Simulation summary

Ag2Te3O8 (P-1) | r²SCAN | ΔHf -0.8 eV/atom
In5As3P2 (Cmc21) | r²SCAN | ΔHf -0.4 eV/atom
cesium sodium lanthanum hydride Cs2NaLaH6 (Fm-3m) | HSE06 | ΔHf -0.3 eV/atom
In2Hf4N3 (R-3m) | r²SCAN | ΔHf -1.3 eV/atom
barium chromium sulfide Ba3Cr2S6 (R-3c) | r²SCAN | ΔHf -1.8 eV/atom
MgVPt6 intermetallic (Fm-3m) | r²SCAN | ΔHf -0.6 eV/atom
BeSi4O9 (P42) | r²SCAN | ΔHf -2.9 eV/atom
Ce4CuO9 (Fmmm) | r²SCAN | ΔHf -3.2 eV/atom
Sr15Fe2Ti8O35 (C2/c) | r²SCAN | ΔHf -3.2 eV/atom
magnesium beryllium nitride MgBe6N4 (R-3m) | r²SCAN | ΔHf -0.8 eV/atom
Zn5O4F2 (Cm) | r²SCAN | ΔHf -1.8 eV/atom
Se3O4 (P3121) | r2SCAN+rVV10 | ΔHf -0.5 eV/atom
ringwoodite (magnesium orthosilicate) | r²SCAN | ΔHf -3.0 eV/atom; vs experiment: formation enthalpy = -2130 kJ/mol (298.15 K)
WMgLaBaO5N (P1) | r²SCAN | ΔHf -2.8 eV/atom
TaW6Ir (P4/nmm) | r²SCAN | ΔHf -0.1 eV/atom
ordered Hg0.0625Zn0.9375SiN2 (P1) | r2SCANh | ΔHf -0.9 eV/atom
iron cobalt silicide Fe5Co6Si (Immm) | r²SCAN | ΔHf -0.3 eV/atom
Cs3Pd6In2Sn4 intermetallic (P-3m1) | r2SCAN+rVV10 | ΔHf -0.4 eV/atom
scandium hafnium titanium nitride ScHfTi2N4 (R-3m) | r²SCAN | ΔHf -2.0 eV/atom
TaBe intermetallic (Fd-3m) | r²SCAN | ΔHf -0.1 eV/atom
Y2Si3O9 (P63/mcm) | r²SCAN | ΔHf -3.4 eV/atom
Mo9O23F8 (P1) | r2SCAN+U+rVV10 | ΔHf -2.0 eV/atom
Al2Ir6La2CsAs4 (I4/mmm) | r²SCAN | ΔHf -0.8 eV/atom
actinium magnesium zirconium telluride Ac2MgZrTe6 (P21/c) | r2SCAN+rVV10 | ΔHf -1.5 eV/atom
ScW2N4 (Pnnm) | r²SCAN | ΔHf -1.0 eV/atom
barium cuprate (Cmcm) | r2SCAN+U | ΔHf -1.9 eV/atom
(H3O)6Sn2SbCl18·24H2O (P-1) | r2SCAN+rVV10 | ΔHf -1.1 eV/atom
potassium sodium molybdenum carbide K8Na7MoC16 (Pm) | r²SCAN | ΔHf 0.2 eV/atom
TcMo16Zn6LiO56 (P1) | r²SCAN | ΔHf -2.0 eV/atom
Y2NiIr (Fm-3m) | r²SCAN | ΔHf -0.6 eV/atom
BeAgNaSiS4 (Pc) | r²SCAN | ΔHf -0.9 eV/atom
Mg3Fe8TiS8O32F8 (P1) | r2SCAN+U | ΔHf -2.0 eV/atom